When CaGe2O5 (P-1) is calculated with PBE, the unit-cell edge length a is 5.520 angstrom, the cell length b is 5.595 angstrom and the c lattice constant is 6.985 angstrom. In the lab, it shows c = 6.862 Å (powder X-ray diffraction, on the paper's own axes).
When a (001)-cut slab of BaSi (barium monosilicide) (roughly 10 angstroms thick) is calculated with PBEsol, the unit-cell edge length a is 4.975 angstrom, the cell length b is 11.95 angstrom, the average distance from each atom to its closest neighbor is 2.873 angstrom and the vertical distance between the top and bottom atoms is 8.851 angstrom.
We ran PBEsol on MgPb (Pmma) and found that its unit-cell edge length a is 5.337 angstrom, its cell length b is 3.544 angstrom, its c lattice constant is 5.338 angstrom, its volumetric mass density is 7.615 g/cm^3, its average distance from each atom to its closest neighbor is 3.199 angstrom and its minimum distance between any two atoms is 3.199 angstrom.
We ran PBEsol on a gallium-on-zinc substitution (site 4 of 5) in MgZn5O6 (P3m1, no. 156) (substitution level 1/15) and found that its unit-cell edge length a is 3.251 angstrom, its c lattice constant is 15.65 angstrom, its average distance from the impurity site to the 4 nearest atoms is 1.890 angstrom and its change in average atomic volume is 0.690 %.
We ran PBE on Li2CaSi (P4/mmm, no. 123) and found that its unit-cell edge length a is 3.552 angstrom, its c lattice constant is 6.616 angstrom, its volumetric mass density is 1.632 g/cm^3, its average distance from each atom to its closest neighbor is 2.747 angstrom and its minimum distance between any two atoms is 2.465 angstrom.
When a bromine-on-selenium substitution (site 3 of 4) in MoSSe (P3m1, no. 156) (x_Br = 8.33%) is calculated with PBE+D3(BJ), the unit-cell edge length a is 3.209 angstrom, the c lattice constant is 24.86 angstrom, the average distance from the impurity site to the 3 nearest atoms is 2.628 angstrom and the change in average atomic volume is 0.051 %.
When Ca3SiO (Imma, no. 74) is calculated with PBE, the unit-cell edge length a is 6.674 angstrom, the cell length b is 9.442 angstrom and the c lattice constant is 6.706 angstrom. Experiment gives it a = 6.668, b = 9.43, c = 6.668 Å (single crystal, 295 K, single-crystal XRD, on the paper's own axes).
When W (Im-3m) is calculated with PBEsol, the unit-cell edge length a is 3.156 angstrom, the volumetric mass density is 19.41 g/cm^3, the average distance from each atom to its closest neighbor is 2.734 angstrom and the average distance between W and its 8 nearest neighbours is 2.734 angstrom. Experimentally, W (Im-3m) has a = 3.158 Å (bcc, 293 K) and a density of 19.3 g/cm³ (bcc, wire).
When a bromine-on-sulfur substitution in MnS (manganese monosulfide) (R-3m, no. 166) (substitution level 1/14) is calculated with PBE, the unit-cell edge length a is 3.644 angstrom, the c lattice constant is 8.900 angstrom, the average distance from the impurity site to the 6 nearest atoms is 2.831 angstrom and the change in average atomic volume is 1.101 %.
We ran PBEsol on a manganese-on-chromium substitution in CuCrO2 (copper(I) chromite) (C2/m, no. 12) (substitution level 1/8) and found that its unit-cell edge length a is 4.936 angstrom, its cell length b is 2.978 angstrom, its c lattice constant is 5.964 angstrom, its average distance from the impurity site to the 6 nearest atoms is 2.007 angstrom and its change in average atomic volume is 0.624 %.
When an arsenic-on-germanium substitution (next to 2 Ge and 2 Sn) in Sn3SiGe2 (Imm2, no. 44) (x_As = 25%) is calculated with PBEsol, the unit-cell edge length a is 4.261 angstrom, the cell length b is 4.425 angstrom, the c lattice constant is 17.91 angstrom, the average distance from the impurity site to the 4 nearest atoms is 2.624 angstrom and the change in average atomic volume is 0.953 %.
We ran LDA on B2 NiAl (Pm-3m) and found that its unit-cell edge length a is 2.838 angstrom. As measured, NiAl (Pm-3m) has a = 2.887 Å (298 K).
When Ga substituting for Sn in SnCdSeTe (R3m) (1 in 7) is calculated with rVV10, the unit-cell edge length a is 4.336 angstrom, the c lattice constant is 20.96 angstrom, the average distance from the impurity site to the 6 nearest atoms is 3.109 angstrom and the change in average atomic volume is -1.174 %.
When ordered ZnS0.5Se0.5 (P3m1, no. 156) (ε_biaxial = +3%, strain plane (0001)) is calculated with PBEsol, the unit-cell edge length a is 3.997 angstrom and the c lattice constant is 6.249 angstrom.
When Sb substituting for W (site 2 of 4) in W4S5Se3 (Cm) (12.5% Sb) is calculated with r²SCAN+D3(BJ), the unit-cell edge length a is 25.74 angstrom, the cell length b is 3.301 angstrom, the c lattice constant is 5.693 angstrom, the average distance from the impurity site to the 6 nearest atoms is 2.614 angstrom and the change in average atomic volume is 3.910 %.
We ran PBEsol on Cd3SSe2 (P-3m1, no. 164) and found that its unit-cell edge length a is 3.928 angstrom, its c lattice constant is 9.646 angstrom, its volumetric mass density is 6.793 g/cm^3, its average distance from each atom to its closest neighbor is 2.768 angstrom and its minimum distance between any two atoms is 2.732 angstrom.
When SiO2 (silicon dioxide) (P6_322, no. 182) is calculated with PBE, the unit-cell edge length a is 5.110 angstrom and the c lattice constant is 8.629 angstrom. Measurements on it find a = 5.05, c = 8.26 Å (LHP tridymite, high-temperature phase, listed with 400 C).
We ran PBEsol on a titanium-on-tantalum substitution (site 2 of 2) in ordered Na0.5Li0.5TaO3 (R3, no. 146) (substitution level 1/8) and found that its unit-cell edge length a is 5.332 angstrom, its c lattice constant is 13.72 angstrom, its average distance from the impurity site to the 6 nearest atoms is 1.963 angstrom and its change in average atomic volume is -0.500 %.
When CeCuZnP2 (P3m1, no. 156) is calculated with PBE, the unit-cell edge length a is 4.017 angstrom and the c lattice constant is 6.679 angstrom.
We ran r2SCAN on In5AlAs2Sb4 (Pm) and found that its unit-cell edge length a is 7.763 angstrom, its cell length b is 4.485 angstrom, its c lattice constant is 10.98 angstrom, its volumetric mass density is 5.374 g/cm^3, its average distance from each atom to its closest neighbor is 2.676 angstrom and its interaxial angle β in the conventional cell is 90.12 deg.
When orthorhombic germanium(II) sulfide (Pnma, no. 62) is calculated with rev-vdW-DF2, the unit-cell edge length a is 10.60 angstrom, the cell length b is 3.688 angstrom, the c lattice constant is 4.279 angstrom, the volumetric mass density is 4.157 g/cm^3, the average distance from each atom to its closest neighbor is 2.458 angstrom and the average layer-to-layer distance is 5.300 angstrom. When it is measured, a = 10.47, b = 3.64, c = 4.3 Å (295 K, on the paper's own axes) and the density is 4.24 g/cm³ (orthorhombic).
We ran r2SCAN on a potassium-on-rubidium substitution in cubic rubidium cadmium trifluoride (Pm-3m, no. 221) (substitution level 1/8) and found that its unit-cell edge length a is 4.425 angstrom, its average distance from the impurity site to the 12 nearest atoms is 3.107 angstrom and its change in average atomic volume is -0.255 %.
We ran PBE on NbReSi4 (C2/m, no. 12) and found that its unit-cell edge length a is 8.568 angstrom, its cell length b is 3.231 angstrom and its c lattice constant is 6.509 angstrom.
When ordered Si0.5Ge0.125Sn0.375 (Cm, no. 8) is calculated with PBE, the unit-cell edge length a is 8.423 angstrom, the cell length b is 8.351 angstrom and the c lattice constant is 5.974 angstrom.